First-principles data

## BST50 (BaSrTi2O6) (Fm-3m), ε_[111] = +3%, uniaxial
PBEsol results
CBM effective mass: 0.56 mₑ

## copper gallium oxide (CuGaO2) (P4mm)
WC results
electronic DOS in a window of about ±0.2 eV centered on the Fermi energy: 0.350 states/eV per atom

## VNb (Cmmm)
WC results
electronic DOS in a window of about ±0.2 eV centered on the Fermi energy: 1.601 states/eV per atom
⟨vF⟩: 4.003 10⁵ m/s

## LiNa3Cl3I (R3m)
PBEsol results
CBM effective mass: 0.38 mₑ

## tungsten(VI) oxide (WO3) (Pm-3m)
GW (G0W0 from LDA) results
calculated smallest direct gap: 2.373 eV
experimental value: WO3 (P21/c): smallest direct gap 3.5 eV (direct optical gap, photoelectrochemical)

## BaIn2SbP (P63mc)
PBE results
single-crystal elastic constant C33: 68.92 GPa
single-crystal elastic constant C44: 23.60 GPa
vL (polycrystal): 3.602 km s⁻¹
harmonic average of the effective mass of holes over crystal directions: 0.254 mₑ

## antiperovskite Na3OCl, +2% biaxial strain parallel to (001), zero out-of-plane strain
r2SCAN results
remark: without LO-TO splitting
highest-frequency Γ mode without LO–TO splitting: 423 cm^-1

## LiYSi (P-62m), under biaxial strain of -3.6% in the (0001) plane
PBE results
calculated VBM–CBM gap: 0.00 eV

## MoRuN2 (P-3m1)
revPBE results
Debye temperature (elastic): 521.4 K

## GaAl4N5 (R3m), under biaxial strain of +1.6% in the (0001) plane
PBEsol results
a: 3.162 Å
lattice constant c: 37.89 Å
crystallographic density Dx: 3.760 g/cc
mean nearest-neighbour (NN) spacing: 1.905 Å
min. Ga–1NN distance: 1.944 Å
distance from Ga to its farthest first-shell neighbor: 1.959 Å

## B2 MoW
PBEsol results
remark: without LO-TO splitting
highest-frequency Γ mode without LO–TO splitting: 189 cm^-1

## Ag2BaGeS4 (I-42m), under biaxial strain of +1% in the (001) plane
LAK results
volume: 25.2 Å^3/atom
experimental value: unstrained Ag2BaGeS4 (I-42m): volume 23.36 Å³/atom (diffraction)